Simulation summary

GaAs (P4/nmm) by r2SCAN+rVV10 (remark: doubtful: it relaxed to a cell whose proportions differ from the given one's by over 8%) → volume per atom 21.4 A^3/atom; vs measured: GaAs (F-43m): volume 22.59 Å³/atom (diffraction)
Co2PdPt5 (I4/mmm) by EAM (force field) → volume per atom 13.9 A^3/atom
ScAl4Sb4P (I-4) by DFT-LDA → volume per atom 27.4 A^3/atom
Li2Ag2SeTe (P-6m2) by PET-OMAD-S (machine-learned potential) → volume per atom 20.2 A^3/atom
AlNbO4 (aluminum orthoniobate) (F-43m), at 4 GPa by DFT (PBEsol) → volume per atom 22.8 A^3/atom
Cd2Mg3S2Te3 (R3m), +2% biaxial strain in the (0001) plane by rSCAN → volume per atom 30.7 A^3/atom
Ni2Ga2Al (P-3m1), under biaxial strain of +1% in the (0001) plane by DFT (PBEsol) → volume per atom 13.7 A^3/atom
RhNiCu2 (Pmm2) by PET-OMat-S (machine-learned potential) → volume per atom 12.2 A^3/atom
In2Ga2N3As (Pm) by DFT (r2SCAN) → volume per atom 15.9 A^3/atom
YCuTe2O8 (P-1) by SOGGA → volume per atom 12.1 A^3/atom
Al2O3 (aluminum(III) oxide) (R3m), under biaxial strain of +1.5% in the (0001) plane by BLYP+D3(BJ) → volume per atom 9.4 A^3/atom; vs measured: unstrained Al2O3 (R-3c): volume 8.47 Å³/atom (diffraction)
Ti2AgAl3 (Cmmm), under biaxial strain of -0.75% in the (010) plane by TM → volume per atom 15.7 A^3/atom
AsSe3S2F (P1) by r2SCAN+D3(BJ) → volume per atom 25.0 A^3/atom
Sc3AlN4 (R-3m), -1% biaxial strain in the (0001) plane by DFT (r2SCAN) → volume per atom 10.5 A^3/atom
Nb4Pd (Fmmm) by hybrid DFT (HSE06) → volume per atom 17.1 A^3/atom
Sc4In3N7 (R-3m) by PET-OMat-S (machine-learned potential) → volume per atom 12.2 A^3/atom